Computed values

Sr2ZrVO6 [P4/mmm]
functional: PET-OMat-S (machine-learned potential)
lowest optical phonon frequency at Γ (imaginary shown as negative): -85.33 cm-1

MoTaN₂ [P3m1]
functional: LAK
density of states N(E) averaged over approximately E_F ± 0.2 eV: 0.533 states/eV per atom

MgS [P6₃mc]
functional: PBEsol
remark: without LO-TO splitting
highest phonon wavenumber at q = 0 (without LO–TO splitting): 394 cm-1
experiment: MgS (Fm-3m): highest zone-centre phonon 240 cm⁻¹ (infrared spectroscopy)

Al₃P₂As [P3m1]
functional: LDA
volume: 20.8 A^3/atom